Calculated properties

With PBE0, we obtain for monoclinic NaAlSi₆O(CN₂)₄N₆ (space group P2₁, no. 4) an electronic permittivity of 2.94, a lowest optical vibration at Γ of 18 cm⁻¹ and a highest vibration at Γ, with the longitudinal shift of 2400 cm⁻¹.
With r2SCAN, we obtain for Ruddlesden–Popper Sr₃Ti₂O₇ an electronic permittivity of 4.90, a lowest optical vibration at Γ of 85 cm⁻¹, a highest vibration at Γ, with the longitudinal shift of 743 cm⁻¹, a lowest polar vibration of 93 cm⁻¹ and a static birefringence of 8.22. Measurements on it find an electronic permittivity of 4.7 (powder, infrared reflectivity fit).
Calculations on monoclinic strontium aluminate (space group C2, no. 5) with r2SCAN yield an electronic permittivity of 2.76.
With r2SCAN, we obtain for InGeSiP (space group Pmn21) an electronic permittivity of 11.81.
Calculations on trigonal CsLu₄Ga₃Hf₂O₁₅ (space group P3, no. 143) with r²SCANh yield an electronic permittivity of 3.23, a lowest optical vibration at Γ of 28 cm⁻¹ and a highest vibration at Γ, with the longitudinal shift of 721 cm⁻¹.
Calculations on B3O2F5 (space group P21) with r2SCAN yield an electronic permittivity of 1.89, a lowest optical vibration at Γ of 25 cm⁻¹ and a highest vibration at Γ, with the longitudinal shift of 1495 cm⁻¹.
With r²SCANh, we obtain for orthorhombic Li₂Ti₅Mo₃O₂₀ (space group Pnc2, no. 30) an electronic permittivity of 5.89, a lowest optical vibration at Γ of -189 cm⁻¹ and a highest vibration at Γ, with the longitudinal shift of 947 cm⁻¹.
With r2SCAN, we obtain for tetragonal Sr₂SiB₂O₇ (space group P-42₁m, no. 113) an electronic permittivity of 2.99, a lowest optical vibration at Γ of 106 cm⁻¹ and a highest vibration at Γ, with the longitudinal shift of 1352 cm⁻¹.
Calculations on BaYMnH6 (space group F-43m) with HSEsol yield an electronic permittivity of 5.78, a lowest optical vibration at Γ of 74 cm⁻¹ and a highest vibration at Γ, with the longitudinal shift of 1514 cm⁻¹.
With r²SCANh, we obtain for LiSr2Al(CN2)4 (space group Pban) an electronic permittivity of 3.30, a lowest optical vibration at Γ of 57 cm⁻¹ and a highest vibration at Γ, with the longitudinal shift of 2272 cm⁻¹.
Calculations on W3TeO12 (space group P1) with r²SCAN+U yield an electronic permittivity of 5.66, a lowest optical vibration of 63 cm⁻¹, a highest vibration at Γ, with the longitudinal shift of 1047 cm⁻¹, a largest principal refractive index of 2.41 and a largest principal Born charge of W of 10.58 e.
With r2SCAN, we obtain for tetragonal silicon dioxide (space group P-42₁m, no. 113) an electronic permittivity of 1.83, a lowest optical vibration at Γ of -15 cm⁻¹ and a highest vibration at Γ, with the longitudinal shift of 1257 cm⁻¹. In the lab, SiO2 (amorphous) shows an electronic permittivity of 2.1.
With HSEsol, we obtain for monoclinic LaAlN₂ (space group P2₁/c, no. 14) an electronic permittivity of 5.85, a lowest optical vibration at Γ of 54 cm⁻¹ and a highest vibration at Γ, with the longitudinal shift of 872 cm⁻¹.
With r2SCAN, we obtain for tetragonal LaDyTi₂O₅S₂ (space group I4mm, no. 107) an electronic permittivity of 6.22, a lowest optical vibration at Γ of 61 cm⁻¹ and a highest vibration at Γ, with the longitudinal shift of 1025 cm⁻¹.
Calculations on Pb3GeS4 (space group Pm) with r2SCAN yield an electronic permittivity of 10.67, a lowest optical vibration at Γ of 23 cm⁻¹, a highest vibration at Γ, with the longitudinal shift of 312 cm⁻¹ and a mean frequency of the polar vibrations of 97 cm⁻¹.
With r²SCAN+U, we obtain for monoclinic LiAlW₂O₈ (space group Cm, no. 8) an electronic permittivity of 4.02, a lowest optical vibration at Γ of -26 cm⁻¹ and a highest vibration at Γ, with the longitudinal shift of 1052 cm⁻¹.
With PBE0, we obtain for triclinic Mg₂Ti₃O₈ (space group P1, no. 1) an electronic permittivity of 4.42, a lowest optical vibration at Γ of 116 cm⁻¹ and a highest vibration at Γ, with the longitudinal shift of 875 cm⁻¹.
Calculations on calcite-type aluminum orthoborate (space group R-3c, no. 167) with r2SCAN yield an electronic permittivity of 3.04, a lowest optical vibration at Γ of 323 cm⁻¹ and a highest vibration at Γ, with the longitudinal shift of 1455 cm⁻¹.
With HSE06, we obtain for triclinic bismuth tantalate (space group P-1, no. 2) an electronic permittivity of 5.11, a lowest optical vibration at Γ of 47 cm⁻¹ and a highest vibration at Γ, with the longitudinal shift of 929 cm⁻¹.
Calculations on cubic magnesium molybdate (space group F-43m, no. 216) with r2SCAN yield an electronic permittivity of 2.04, a lowest optical vibration at Γ of 40 cm⁻¹ and a highest vibration at Γ, with the longitudinal shift of 1013 cm⁻¹.
Calculations on V2W2O11 (space group R-3m) with r²SCAN+U yield an electronic permittivity of 5.42, a lowest optical vibration of -113 cm⁻¹, a highest vibration at Γ, with the longitudinal shift of 1091 cm⁻¹, a largest principal refractive index of 2.39 and a largest principal Born charge of W of 11.95 e.
Calculations on rhombohedral SrHg₃Ti₄O₁₂ (space group R3, no. 146) with r²SCANh yield an electronic permittivity of 6.20, a lowest optical vibration at Γ of 42 cm⁻¹ and a highest vibration at Γ, with the longitudinal shift of 765 cm⁻¹.
Calculations on tetragonal Ra₂BaNiO₄ (space group P4/nmm, no. 129) with HSE06, on the structure from r²SCAN+U yield an electronic permittivity of 3.99.
With r2SCAN, we obtain for trigonal BaMgO₂ (space group P3₁21, no. 152) an electronic permittivity of 3.40, a lowest optical vibration at Γ of 85 cm⁻¹, a highest vibration at Γ, with the longitudinal shift of 669 cm⁻¹ and a mean frequency of the polar vibrations of 183 cm⁻¹.